First-principles data

With r2SCAN, we obtain for Ta3Fe8Ga [P3m1] a shear modulus G of 92 GPa and an elastic modulus (E) of 235 GPa. With r2SCAN, we obtain for Sc3S2 [R-3m] (no spin) a shear modulus G of 54.1 GPa and an elastic modulus (E) of 135 GPa. Calculations on chalcopyrite InLiSe$_{2}$ with r2SCAN+rVV10 yield a shear modulus G of 15 GPa and an elastic modulus (E) of 39 GPa. Calculations on IrNi$_{8}$ [I4/mmm] with r2SCAN yield a shear modulus G of 111 GPa and an elastic modulus (E) of 287 GPa. With r2SCAN, we obtain for BaKP [F$\bar{4}$3m] a shear modulus G of 12 GPa and an elastic modulus (E) of 32 GPa. With r2SCAN+U, we obtain for K2MnO4 [Pnma] a shear modulus G of 14 GPa and an elastic modulus (E) of 36 GPa. With r2SCAN, we obtain for layered lithium cobalt oxide a shear modulus G of 103 GPa and an elastic modulus (E) of 255 GPa. When it is measured, the shear modulus is 80 GPa (pulse-echo ultrasound) and the Young's modulus is 198 GPa (pulse-echo ultrasound). With PBEsol, we obtain for Fe$_{7}$Nb$_{6}$ [R$\bar{3}$m] a shear modulus G of 93 GPa and an elastic modulus (E) of 244 GPa. Calculations on PdSn$_{4}$ [Ccce] with r2SCAN yield a shear modulus G of 26 GPa and an elastic modulus (E) of 68 GPa. With r2SCAN, we obtain for Y2SeS [R3m] a shear modulus G of 54 GPa and an elastic modulus (E) of 135 GPa. With r2SCAN+U, we obtain for AlBa$_{2}$Cr$_{2}$F$_{11}$ [P3$_{2}$] a shear modulus G of 23 GPa and an elastic modulus (E) of 60 GPa. Calculations on FePTa [Pnma] with r2SCAN yield a shear modulus G of 159 GPa and an elastic modulus (E) of 402 GPa. Calculations on ErMg$_{3}$Ni$_{8}$ [R3m] with r2SCAN yield a shear modulus G of 64 GPa and an elastic modulus (E) of 167 GPa. With r2SCAN, we obtain for H6SiC3ONF5 [Pnma] a shear modulus G of 2 GPa and an elastic modulus (E) of 5 GPa. With r2SCAN, we obtain for Cs2LiGaF6 [P-3m1] a shear modulus G of 13 GPa and an elastic modulus (E) of 34 GPa. Calculations on CuFe$_{2}$Sn$_{2}$ [Pmma] with r2SCAN yield a shear modulus G of 55 GPa and an elastic modulus (E) of 139 GPa.